When zinc germanium dinitride (ZnGeN2) (P3m1, No. 156) (constrained to the ZnSiN2 lattice) is calculated with revPBE+D3(BJ), the bulk modulus is 254 GPa.

We ran r2SCAN on monoclinic disodium carbonate (biaxially strained by +3% in the (001) plane) and found that its mean electron mass is 0.61 m_e.

When Co3Cu5 (P2/m, No. 10) is calculated with revTPSS, the net moment is 0.63 μB/atom.

When MgZnO2 (P3m1, No. 156) (P3m1-ordered, unlike-pair fraction 17%) is calculated with SCAN (remark: doubtful: it includes the strain energy of another functional's geometry), the energy of formation is -2.30 eV/atom.

When Cd5S3Se2 (Cm, No. 8) is calculated with Stillinger-Weber (force field), the volume is 25.9 Å³/atom.

We ran PET-OMAD-S (machine-learned potential) on hexagonal close-packed columbium (remark: without LO-TO splitting) and found that its top optical phonon is 202 cm-1.

When Sr2TiSnO6 (I4/m) is calculated with PBEsol, the energy of formation is -2.78 eV/atom.

We ran r2SCAN+rVV10 on SiSn (F-43m, No. 216) and found that its energy relative to the Cm structure is 29.65 meV/atom.

In experiments on AlN (F-43m), the smallest direct gap is 5.93 eV (film, spectroscopic ellipsometry). We ran B3LYP on layered hexagonal aluminium nitride (P6_3/mmc, No. 194) (uniaxially strained by -1.2% along [0001]) and found that its calculated smallest direct gap is 5.274 eV.

Experimentally, unstrained Al2Cu (I4/mcm) has a volume of 14.96 Å³/atom (diffraction). When Al2Cu (P-3m1) (+0.5% uniaxial strain along [1-100]) is calculated with PBEsol, the volume is 14.5 Å³/atom.

We ran PBEsol on In6Sn (C2/m, No. 12) (+1.5% biaxial strain parallel to (001), zero out-of-plane strain) (remark: doubtful) and found that its energy relative to the unstrained cell is 3.868 meV/atom.

When MnFeCoSn (F-43m, No. 216) is calculated with PET-OMat-S (machine-learned potential), the longitudinal speed of sound in a polycrystal is 5.323 km/s, the transverse speed of sound in a polycrystal is 2.797 km/s and the elastic Debye temperature is 393.6 K.

We ran PBEsol on In3GaAl2N6 (Cm, No. 8) and found that its lattice constant a is 17.25 Å, its lattice constant b is 3.320 Å, its lattice constant c is 5.458 Å, its density is 5.866 g/cm³, its mean distance to the nearest neighbour is 1.960 Å and its β of the conventional cell is 90.02 °.

When AgScOSe (Pmm2) is calculated with LDA, the density of states within about 0.2 eV of the Fermi level is 0.221 states/eV per atom and the mean Fermi velocity is 6.886 10⁵ m/s.

We ran PBEsol on InGaAlP3 (P3m1, No. 156) (biaxially strained by -1% in the (0001) plane) (remark: doubtful) and found that its static permittivity is 12.3.

We ran PBEsol on CoNi2Si6 (Immm, No. 71) and found that its lattice constant a is 3.784 Å, its lattice constant b is 5.332 Å, its lattice constant c is 11.35 Å, its density is 5.002 g/cm³, its mean distance to the nearest neighbour is 2.303 Å and its shortest distance from Ni to its first shell of neighbours is 2.319 Å.

When an ultrathin sheet of SnSb2Te4 is calculated with RPBE, the ionization energy is 4.66 eV.

When LiYFeF6 (Cc, No. 9) is calculated with PBE+U, the net moment is 0.44 μB/atom.

We ran PBEsol on Ba2Cu2PSb (P-6m2, No. 187) (biaxially strained by +2% in the (0001) plane) and found that its lattice constant a is 4.435 Å, its lattice constant c is 9.205 Å, its density is 5.872 g/cm³, its mean distance to the nearest neighbour is 2.825 Å, its shortest distance from Ba to its first shell of neighbours is 3.354 Å and its longest distance from Ba to its first shell of neighbours is 3.534 Å.

When an ultrathin sheet of tungsten(IV) telluride (WTe2) (in-plane strain: +0.5%, biaxial) is calculated with PBEsol, the electron affinity is 3.62 eV.

We ran GFN1-xTB (tight binding) on GeSi2N4 (R3m, No. 160) (at p = 10 GPa) and found that its volume is 9.1 Å³/atom.

As measured, unstrained CaCoSi2O6 (C2/c) has a volume of 11.09 Å³/atom (diffraction). When CaCoSi2O6 (C2/c, No. 15) (uniaxially strained by -1% along [010]) is calculated with MACE-MPA-0 (machine-learned potential), the volume is 11.6 Å³/atom.

When CdHgSTe (P3m1, No. 156) (+1.6% biaxial strain parallel to (0001), zero out-of-plane strain) is calculated with PBE (remark: without LO-TO splitting), the top optical phonon is 233 cm-1.

When Ta7Co6C8 (P6/m, No. 175) is calculated with PBE, the largest spin moment on one atom is 0.000 μB.

We ran PBE on KLaHf2O6 (Fm-3m) and found that its Poisson's ratio (Hill average) is 0.261, its longitudinal speed of sound in a polycrystal is 6.318 km/s, its transverse speed of sound in a polycrystal is 3.591 km/s and its elastic Debye temperature is 492.3 K.

We ran PET-OMat-S (machine-learned potential) on Tl2LiBiCl6 (P4/mmm) and found that its volume is 31.1 Å³/atom.

We ran PBEsol on SnGeTi2O8 (Pmmm, No. 47) (uniaxially strained by -0.8% along [001]) and found that its mean electron mass is 0.53 m_e.

We ran PET-OMAD-S (machine-learned potential) on Ta2WN3 (P-6, No. 174) (remark: without LO-TO splitting) and found that its top optical phonon is 702 cm-1.

We ran PBE on Si3Ge2Sn (Imm2, No. 44) (biaxially strained by -0.5% in the (001) plane) and found that its volume is 23.7 Å³/atom.

We ran PET-OMat-S (machine-learned potential) on ThGa2 (P6/mmm, No. 191) (biaxially strained by +1.5% in the (0001) plane) and found that its energy relative to the unstrained cell is 4.819 meV/atom and its mean in-plane stress, positive in tension is 2.143 GPa.

When Li4TaBiNb2O12 (R3, No. 146) (uniaxially strained by -1.5% along [0001]) is calculated with optB88-vdW (remark: doubtful: it includes the strain energy of another functional's geometry), the energy relative to the unstrained cell is 3.291 meV/atom.

When Ge2ZrHfO6 (Pmm2, No. 25) is calculated with RPBE, the calculated smallest direct gap is 1.970 eV.